DFT results

Compound	Space group	System	Theory	Remark	Total magnetic moment per atom [μB per atom]	experiment
AgCoEr	Imma, #74	-	r2SCAN+SOC	-	1.27	-
RuCrZrTa	P4mm, #99	-	r2SCAN	-	0.20	-
RhBaPO₆	P312, #149	-	LDA	-	0.00	-
Heusler TiCo₂Mn	-	using the MnCo₂Sn cell parameters	PBEsol+SOC	-	1.25	-
Sc2CoIn	P4/mmm	-0.5% biaxial strain in the (100) plane	PBEsol	-	0.16	-
Al₃CuFe₂	P4/mmm, #123	uniaxial strain ε = +1.5% along [110]	PBEsol	-	0.06	-
Nb₂CuO₆	P-1, #2	-	PBEsol+SOC	not the ground state	0.11	-
Co₄NiNb	F-43m, #216	-	LDA	-	0.65	-
Ni10SnSi	C2/m	-	r2SCAN+SOC	-	0.30	-
InNiPt₂	P4/mmm, #123	-	WC	-	0.15	-
MoCuMn₂O₆	R3, #146	-	PBEsol	-	0.70	-
MnYSi	P4/nmm, #129	using the LaMnSi cell parameters	rVV10	-	0.66	-
Ag₄RuTi₃	P4/mmm, #123	-	OFR2	-	0.09	-
PdNiPt₈	P4/m, #83	(001) in-plane biaxial strain of -1.6%	LDA+SOC	-	0.08	-
C15 LaCo2	Fd-3m	-	PBEsol+SOC	-	0.40	-
V₂BaKO₆	Fm-3m, #225	using the KBaTa₂O₆ cell parameters	PBEsol	-	0.00	-
VPt3	Pm-3m	+2% uniaxial strain along [111]	r2SCAN	doubtful	0.33	unstrained VPt3 (Pm-3m): saturation moment per atom = 0.025 μB (4.2 K, high-field magnetization to 150 kOe)
B2 CoSi	-	uniaxial strain ε = +0.5% along [001]	PBEsol	-	0.24	-
SrTiF5	C2/c	at 1.5 GPa	HSE06	-	0.14	-
Cu3Au-type NiPt₃	-	strained +6.75% in shear between [110] and [001]	HSE06	-	0.47	-
MoVF₆	R-3, #148	uniaxial strain ε = +0.75% along [11-20]	PBEsol	-	0.62	-
OsYH₆	R-3m, #166	-	r2SCAN	-	0.12	-
2H-VS₂	-	-	rVV10	-	0.29	-
NiCuGe₃O₈	Cm, #8	(100) in-plane biaxial strain of -2.25%	HSE06	doubtful: two programs disagree under PBEsol	0.23	-